Simulation summary

rhombohedral Ge4HfS6 [R3c], (10-11)-oriented surface / r2SCAN+rVV10 (remark: perhaps lowered by a distortion) / surface energy: 0.22 J/m²
orthorhombic B4CoGd2Ir [Pmn21] / r2SCAN+rVV10 / largest atomic moment: 6.99 μB / magnetisation: 0.00 T
trigonal LiS2Sc [P3m1] / r2SCAN+rVV10 / shear modulus: 16 GPa / Young's modulus: 44 GPa
rhombohedral In3Rh4Sb3Te6 [R3] / r2SCAN+rVV10 / net moment: 0.00 μB per atom
monoclinic AlGeH4NO4 [Cc] / r2SCAN, without spin-orbit coupling, over all directions / mean electron mass: 0.46 electron masses
tetragonal Bi2Cs4Mg [I4/mcm] / r2SCAN / volume: 50.2 Å³ per atom
NaAlSn5 [P21] / HSE06 / calculated least direct gap: 0.97 eV
GeP [Pnnm], temperature: 300 / Boltzmann equation in PET-MAD, on a structure that the potential relaxed and DFT didn't / mean lattice thermal conductivity at 300 K by the Boltzmann equation in a learned potential: 10.99 W/(m K) / lattice thermal conductivity in its best direction at 300 K by the Boltzmann equation in a learned potential: 18.17 W/(m K) / lattice thermal conductivity in its worst direction at 300 K by the Boltzmann equation in a learned potential: 6.61 W/(m K) / ratio of the best direction's lattice thermal conductivity to the worst's at 300 K by the Boltzmann equation in a learned potential: 2.75 / mean lattice thermal conductivity with one isotope of each element at 300 K by the Boltzmann equation in a learned potential: 11.58 W/(m K) / mean width of the phonons, as a share of their frequency, at 300 K by the Boltzmann equation in a learned potential: 1.54 %
Mg3PdP2 [P-4m2] / r2SCAN / density: 3.70 g/cm³ / energy above competing phases: 129 meV/atom / cohesive energy: 3.32 eV/atom
rhombohedral AlS3Si [R-3] / HSE06 / calculated least direct gap: 3.45 eV
scheelite-type PbWO4 [I41/a] / r2SCAN+U / density: 8.36 g/cm³ / energy above competing phases: -62 meV/atom [experiment: density 8.46 g/cm³ (given as specific gravity)]
HfZr2N4 [Fd-3m] / r2SCAN / net moment: 0.00 μB per atom
Cs2W3Mo3Te6 [P-6] / r2SCAN+rVV10 / bulk modulus: 32 GPa
cubic O3RbTa [Fd-3m] / r2SCAN, of the electrons alone, at long wavelengths / birefringence: 0.000 / refractive index: 2.045
rhombohedral CaO2V [R-3m] / HSE06 / calculated least direct gap: 3.33 eV
tetragonal Ce2O2Te [I4/mmm] / r2SCAN / volume: 21.6 Å³ per atom [experiment: volume 21.57 Å³/atom (diffraction)]
InAl3SbAs3 [R3m] / r2SCAN / volume: 25.7 Å³ per atom
Y4Zn3Ga [R-3m] / r2SCAN / shear modulus: 41 GPa / Young's modulus: 103 GPa
LuSc6Se8 [Fm-3m] / r2SCAN / contrast of the reflectance between polarisations at 633 nm: 0 points / mean ε2 of the transitions between bands from 800 to 2500 nm: 4.4 / mean absorption of a small sphere in water from 700 to 1350 nm: 30.1 μm² per μm³ / mean absorption of a small sphere in water from 400 to 700 nm: 9.9 μm² per μm³
rhombohedral CaCo2NiO6 [R-3] / r2SCAN+rVV10 / bulk modulus: 135 GPa
rhombohedral Be2C3Mo2 [R-3m] / r2SCAN / volume: 8.8 Å³ per atom
tetragonal N4OTi4 [I4/m] / r2SCAN / bulk modulus: 251 GPa
triclinic O7Y2Zr2 [P-1] / DD-r2SCANH with spin-orbit coupling / excess of the least direct gap over the band gap by DD-r2SCANH: 0.00 eV
monoclinic AlBe2O6V [C2] / GW (G₀W₀@r2SCAN) / calculated band gap: 3.39 eV
tetragonal B2C2Y [I4/mcm], (0 0 1)-oriented surface / r2SCAN / surface energy: 1.69 J/m²
orthorhombic FeNi8 [Cmmm] / r2SCAN / energy of formation: -0.06 eV per atom
tetragonal Al2GeTe [I-42d], (1 1 0)-oriented surface / r2SCAN / ionization potential: 5.04 eV
ScIrTe [Pnma] / r2SCAN, intrinsic part, bands filled at 300 K / spin Hall conductivity in r2SCAN: 26 ħ/e S/cm / spin Hall conductivity in r2SCAN with the spin along its own flow: 93 ħ/e S/cm
monoclinic O5SiSrTi [C2/c] / PBE0 / energy of formation: -3.18 eV per atom
orthorhombic Ir2Ni [Pnma] / HSE06 (remark: the magnetic order is undecided) / net moment: 0.58 μB per atom
wurtzite OZn / DD-RSH-CAM with spin-orbit coupling / calculated band gap: 3.92 eV [experiment: band gap 3.35 eV (300 K)]
trigonal Al2LaSi2 [P-3m1] / r2SCAN / volume: 21.8 Å³ per atom